DFT results

ScPt2Hg [P4/mmm] was studied in WC, where its volume per atom equals 17.1 Å³/atom.
Ca2Ag2Ni7Au [Pm] was studied in DFT-r2SCAN, where its volume per atom equals 14.5 Å³/atom.
Within DFT-HSE06, ordered Mg0.875Cd0.125 [P-6m2] is found to have a volume per atom of 22.2 Å³/atom.
Within DFT-r2SCAN, ordered Si0.5Ge0.5 [P-4m2] (+1% (100) biaxial strain) is found to have a volume per atom of 21.7 Å³/atom.
Sc6SeTe8 [P3m1] (-1% (0001) biaxial strain) was studied in rev-vdW-DF2, where its volume per atom equals 28.5 Å³/atom.
Within PET-OMat-S (machine-learned potential), SnNi2SeS2 [C2/m] is found to have a volume per atom of 18.1 Å³/atom.
HfNi6Zn [P-6m2] was studied in DFT-r2SCAN, where its volume per atom equals 11.9 Å³/atom.
Mg4Sn3 [Immm] (at 0.5 GPa) was studied in HISS, where its volume per atom equals 23.1 Å³/atom.
Within DFT-HSE06, GdPd2Si2 [I4/mmm] (uniaxial strain ∥ [001]: -3%) is found to have a volume per atom of 17.1 Å³/atom.
Within rVV10, C12H16Cl4N2O6Pt [P-1] (at p = 4 GPa) is found to have a volume per atom of 9.5 Å³/atom. Experimentally, C12H16Cl4N2O6Pt (P-1) at ambient pressure has a volume of 11.36 Å³/atom (173 K, diffraction).
FeIr2 [Fmmm] was studied in GAM, where its volume per atom equals 13.8 Å³/atom.
Within PET-MAD-S 1.6 (machine-learned potential), Al4SnSe8 [R3m] is found to have a volume per atom of 23.0 Å³/atom.
Within DFT-PBEsol, BaAgCuSb2 [P4/nmm] is found to have a volume per atom of 24.2 Å³/atom.
Within WC, LaAuO3 [Pm-3m] is found to have a volume per atom of 14.1 Å³/atom. Experimentally, LaAuO3 (Pbcm) has a volume of 15.02 Å³/atom (diffraction).
MnGeSe4 [P2/m] (spins antiparallel between neighbouring (010) planes) was studied in rev-vdW-DF2, where its volume per atom equals 21.7 Å³/atom.
Within PET-OMAD-S (machine-learned potential), Ti3NiS6 [R-3] is found to have a volume per atom of 16.0 Å³/atom. When it is measured, the volume is 16.95 Å³/atom (diffraction).
ordered Zn0.5Cd0.5S0.5Se0.25Te0.25 [Aem2] was studied in DFT-r2SCAN, where its volume per atom equals 25.3 Å³/atom.
Within DFT-PBEsol, AlBiS [Cmc21] is found to have a volume per atom of 26.8 Å³/atom.
Within DFT (LDA), SrSiF6 [R-3] is found to have a volume per atom of 11.7 Å³/atom.
Within PET-OMat-S (machine-learned potential), BaLa2MgS5 [I4/mcm] is found to have a volume per atom of 25.1 Å³/atom.
NbRu2Al [P4/mmm] was studied in AM05, where its volume per atom equals 14.3 Å³/atom. In experiments on NbRu2Al (Fm-3m), the volume is 14.43 Å³/atom (diffraction).
Within Tersoff (force field), C3Si [Pmma] (+4.5% (001) biaxial strain) (remark: doubtful: it relaxed to a cell whose proportions differ from the given one's by over 8%) is found to have a volume per atom of 9.3 Å³/atom.
Within PET-OMat-S (machine-learned potential), Co4Ni3Ga [I4/mmm] (-0.5% (001) biaxial strain) is found to have a volume per atom of 11.1 Å³/atom.
Within DFT-r2SCAN, KTlInF7 [Immm] (Imm2 order with 100% unlike pairs) is found to have a volume per atom of 15.8 Å³/atom.
TiRh4Al5 [P4/mmm] was studied in DFT-r2SCAN, where its volume per atom equals 13.8 Å³/atom.
Within DFT-PBEsol, LiNbO2 (lithium niobite) [P6_3/mmc] (uniaxial strain ∥ [11-20]: -3.6%) is found to have a volume per atom of 9.2 Å³/atom. When unstrained LiNbO2 (P63/mmc) is measured, the volume is 9.66 Å³/atom (diffraction).
CuGe2As3 [Cc] (at p = 1 GPa) was studied in DFT-r2SCAN, where its volume per atom equals 21.7 Å³/atom.
GeAs2 [Pbam] was studied in rev-vdW-DF2, where its volume per atom equals 23.9 Å³/atom.
antiperovskite Ca3SnO [Pm-3m] (-0.75% biaxial strain in the (110) plane) was studied in PBE0, where its volume per atom equals 22.2 Å³/atom. In the lab, unstrained Ca3SnO (Pm-3m) shows a volume of 22.59 Å³/atom (diffraction).
ordered Sn0.375Ge0.625Se [Cm] was studied in PET-MAD-S 1.6 (machine-learned potential) (remark: doubtful: it relaxed to a cell whose proportions differ from the given one's by over 8%), where its volume per atom equals 25.4 Å³/atom.
Within DFT-HSE06, Sc2SbBi [R-3m] is found to have a volume per atom of 26.1 Å³/atom.
Within DFT-r2SCAN, W6Cu7 [R-3m] is found to have a volume per atom of 13.2 Å³/atom.